Relaxed structures from a DFT study of α-Ga2O3 (R-3c) with Ti on 3.12% of the Ga sites (1.3×10²¹ cm⁻³); periodic array of neutral dopants, at the undoped r2SCAN lattice

They can include metastable forms, forms that only their symmetry keeps from distorting, and reference structures, such as a clean host or a free molecule. Many lattices were held, and may come from another functional.

A doped cell (31 Ga, 48 O and 1 Ti atoms, net moment 0.9 μB), relaxed in r2SCAN on the undoped crystal's lattice:
80
Lattice="4.9855 8.6352 0 4.9855 -8.6352 0 -4.9855 -2.8784 -8.9624" pbc="T T T"
Ga 0.001 -8.635 -8.666
Ga -2.494 -4.319 -8.666
Ga 2.492 -4.316 -8.666
Ga 0 0 -8.638
O 0.98 -10.076 -7.844
O 0.756 -7.066 -7.843
O -1.512 -5.757 -7.843
O 3.471 -5.752 -7.835
O 0.756 -4.447 -7.843
O -1.739 -2.753 -7.835
O 3.251 -2.748 -7.844
O 0.982 -1.439 -7.841
O -1.737 -0.131 -7.841
O 3.254 -0.13 -7.835
O 0.755 1.57 -7.841
O 0.754 4.189 -7.844
Ga 2.49 -7.196 -7.02
Ga 0.002 -2.881 -7.02
Ga 4.986 -2.878 -7.018
Ga 2.494 1.442 -7.02
Ga 0 -5.757 -6.424
Ga -2.493 -1.444 -6.426
Ga 2.497 -1.436 -6.426
Ga -0.005 2.881 -6.426
O 1.741 -8.51 -5.614
O 1.738 -5.885 -5.602
O -0.758 -4.188 -5.602
O 4.228 -4.186 -5.601
O 1.514 -2.872 -5.614
O -0.755 -1.567 -5.602
O 4.232 -1.569 -5.601
O 1.735 0.13 -5.602
O -0.98 1.438 -5.602
O 4.006 1.437 -5.602
O 1.73 2.747 -5.614
O 1.511 5.755 -5.601
Ga 2.492 -4.308 -4.781
Ga 0 0 -4.776
Ga 4.994 -0.004 -4.781
Ga 2.485 4.312 -4.781
Ga 2.507 -7.199 -4.196
Ga -0.004 -2.864 -4.196
Ga 4.986 -2.878 -4.184
Ga 2.483 1.429 -4.196
O 3.477 -8.639 -3.363
O 3.247 -5.626 -3.358
O 1 -4.286 -3.387
O 5.957 -4.314 -3.357
O 3.256 -3.002 -3.357
O 0.757 -1.305 -3.363
O 5.743 -1.319 -3.357
O 3.475 0.001 -3.358
O 0.751 1.308 -3.363
O 5.76 1.277 -3.387
O 3.212 3.008 -3.387
O 3.249 5.625 -3.358
Ga 4.986 -5.759 -2.538
Ga 2.49 -1.438 -2.538
Ga 7.48 -1.438 -2.538
Ti 4.986 2.878 -2.52
Ga 2.509 -4.309 -1.944
Ga 0 0 -1.944
Ga 4.985 -0.019 -1.944
Ga 2.477 4.328 -1.944
O 4.232 -7.066 -1.12
O 4.237 -4.448 -1.116
O 1.733 -2.751 -1.122
O 6.719 -2.742 -1.116
O 4.001 -1.445 -1.116
O 1.736 -0.132 -1.12
O 6.722 -0.125 -1.122
O 4.229 1.547 -1.098
O 1.516 2.876 -1.122
O 6.517 2.889 -1.098
O 4.211 4.199 -1.098
O 4.003 7.198 -1.12
Ga 4.986 -2.878 -0.29
Ga 2.488 1.434 -0.29
Ga 7.485 1.438 -0.29
Ga 4.983 5.763 -0.29
